cobalt digermanide (CoGe2) [Cmce, No. 64]
functional: DFT-PBEsol
mean density of states in a window of roughly ±0.4 eV centred on E_F: 0.445 states/eV per atom

Ta2NbN3 [Ima2]
functional: WC
mean density of states in a window of roughly ±0.4 eV centred on E_F: 0.120 states/eV per atom

RuIrO4 [P2_1/c, No. 14], -4.5% biaxial strain in the (001) plane, other dimensions held
functional: vdW-DF
mean density of states in a window of roughly ±0.4 eV centred on E_F: 0.515 states/eV per atom

TaW3Mo2N6 [P3m1, No. 156], +1.6% biaxial strain in the (0001) plane
functional: DFT (LDA)
mean density of states in a window of roughly ±0.4 eV centred on E_F: 0.521 states/eV per atom

ordered WGe0.6Si1.4 [Fmm2, No. 42], -1% uniaxial strain along [100]
functional: AM05
mean density of states in a window of roughly ±0.4 eV centred on E_F: 0.177 states/eV per atom

FePd2Pt [Fmmm, No. 69], spins alternating (010) planes
functional: DFT (r2SCAN)
mean density of states in a window of roughly ±0.4 eV centred on E_F: 0.852 states/eV per atom
maximum atom-resolved spin moment: 3.494 Bohr magnetons

filled skutterudite LaOs4Sb12, at 8 GPa
functional: DFT-PBE
remark: doubtful
mean density of states in a window of roughly ±0.4 eV centred on E_F: 0.311 states/eV per atom

MgCr4O8 [F-43m], spins ferromagnetic
functional: revPBE
mean density of states in a window of roughly ±0.4 eV centred on E_F: 0.507 states/eV per atom
spin polarisation near the Fermi level: 99.98 %
maximum atom-resolved spin moment: 2.264 Bohr magnetons

Hf2RuNi [P4/mmm, No. 123]
functional: DFT-PBEsol
mean density of states in a window of roughly ±0.4 eV centred on E_F: 0.740 states/eV per atom

nichromite (nickel chromite)
functional: DFT (LDA)
mean density of states in a window of roughly ±0.4 eV centred on E_F: 0.602 states/eV per atom
spin polarisation near the Fermi level: 85.89 %
maximum atom-resolved spin moment: 2.540 Bohr magnetons
experimental value: NiCr2O4 (Fddd): ordered moment 1.83 μB (for Ni, 2 K, neutron powder diffraction)

ordered Pb2Sn0.25Si0.25Ge0.5 [I4/mmm, No. 139]
functional: DFT-PBEsol
mean density of states in a window of roughly ±0.4 eV centred on E_F: 0.408 states/eV per atom

NbW2MoS8 [Pmm2, No. 25], +2% biaxial strain in the (010) plane
functional: DFT (LDA)
mean density of states in a window of roughly ±0.4 eV centred on E_F: 0.224 states/eV per atom

TiSn2PtS8 [P2/m, No. 10], -2.25% uniaxial strain along [100]
functional: optB88-vdW
mean density of states in a window of roughly ±0.4 eV centred on E_F: 0.162 states/eV per atom

HfNb3O8 [Cmmm], +1.6% uniaxial strain along [100]
functional: DFT-PBEsol
mean density of states in a window of roughly ±0.4 eV centred on E_F: 0.521 states/eV per atom
elastic strain energy: 3.150 meV per atom
longitudinal stress in uniaxial tension (+) or compression (−): 5.756 GPa

ordered MoReS0.5Se3.5 [P3m1, No. 156], at 4 GPa
functional: DFT (LDA)
mean density of states in a window of roughly ±0.4 eV centred on E_F: 0.551 states/eV per atom

SrEuRu4Al6 [P6/mmm]
functional: DFT-PBEsol
mean density of states in a window of roughly ±0.4 eV centred on E_F: 0.986 states/eV per atom
spin polarisation near the Fermi level: 34.49 %
maximum atom-resolved spin moment: 6.492 Bohr magnetons

ZrNbRu2Si2 [Pm, No. 6], at 8 GPa
functional: DFT (LDA)
mean density of states in a window of roughly ±0.4 eV centred on E_F: 0.614 states/eV per atom

Al2Ir [I4/mcm, No. 140], on the lattice of Al2Cu
functional: WC
mean density of states in a window of roughly ±0.4 eV centred on E_F: 0.660 states/eV per atom
maximum atom-resolved spin moment: 0.001 Bohr magnetons

Au2CuInSn4 [Pmn21], at 1 GPa
functional: DFT (LDA)
mean density of states in a window of roughly ±0.4 eV centred on E_F: 0.384 states/eV per atom

bismuth ferrite (BiFeO3) [C2/m, No. 12]
functional: DFT-PBEsol
remark: not the ground state
mean density of states in a window of roughly ±0.4 eV centred on E_F: 0.577 states/eV per atom
spin polarisation near the Fermi level: -54.26 %
maximum atom-resolved spin moment: 2.777 Bohr magnetons
experimental value: BiFeO3 (R3c): ordered moment 3.8 μB (for Fe, approximate)

ordered TiW0.5Mo0.5Te4 [P-6m2, No. 187], +1.6% uniaxial strain along [1-100]
functional: r2SCAN+rVV10
mean density of states in a window of roughly ±0.4 eV centred on E_F: 0.322 states/eV per atom

Ti4V3N7 [C2/m, No. 12]
functional: DFT (LDA)
mean density of states in a window of roughly ±0.4 eV centred on E_F: 0.490 states/eV per atom

CoNiSi4 [P4/nmm], +5.4% shear strain between [001] and [100]
functional: DFT-PBEsol
mean density of states in a window of roughly ±0.4 eV centred on E_F: 0.207 states/eV per atom
elastic strain energy: 12.43 meV per atom
stress in shear: 5.668 GPa

violarite (FeNi2S4) [Fd-3m, No. 227], -1% biaxial strain in the (110) plane
functional: DFT-PBE
mean density of states in a window of roughly ±0.4 eV centred on E_F: 0.536 states/eV per atom

Ba2CuCrF8 [Fmmm], +1.5% biaxial strain in the (100) plane, other dimensions held
functional: DFT-PBE
remark: doubtful
mean density of states in a window of roughly ±0.4 eV centred on E_F: 0.388 states/eV per atom
spin polarisation near the Fermi level: 43.20 %

rock-salt indium nitride, started as Cmcm
functional: DFT-PBE
mean density of states in a window of roughly ±0.4 eV centred on E_F: 0.037 states/eV per atom
energy relative to zinc blende: 208.5 meV per atom

ordered Ti0.375Hf0.25Zr0.375Si [Pmm2, No. 25]
functional: DFT-PBE
mean density of states in a window of roughly ±0.4 eV centred on E_F: 0.548 states/eV per atom

Sn2Si4C5Ge [Pm], +2.4% uniaxial strain along [100]
functional: vdW-DF-cx
mean density of states in a window of roughly ±0.4 eV centred on E_F: 0.097 states/eV per atom

HfTaCN [P3m1, No. 156], P3m1 order with 62% unlike pairs
functional: DFT-PBE
mean density of states in a window of roughly ±0.4 eV centred on E_F: 0.572 states/eV per atom

NbSeS [P-3m1, No. 164], on the lattice of MoSeS
functional: DFT (LDA)
mean density of states in a window of roughly ±0.4 eV centred on E_F: 0.748 states/eV per atom

CrTiCN [Cm, No. 8], +1.2% shear strain between [001] and [010]
functional: DFT-PBEsol
mean density of states in a window of roughly ±0.4 eV centred on E_F: 0.401 states/eV per atom
maximum atom-resolved spin moment: 1.718 Bohr magnetons
elastic strain energy: 0.795 meV per atom
stress in shear: 2.381 GPa

Ruddlesden–Popper Sr3V2O7 [I4/mmm, No. 139], -1% uniaxial strain along [001]
functional: rSCAN
mean density of states in a window of roughly ±0.4 eV centred on E_F: 0.308 states/eV per atom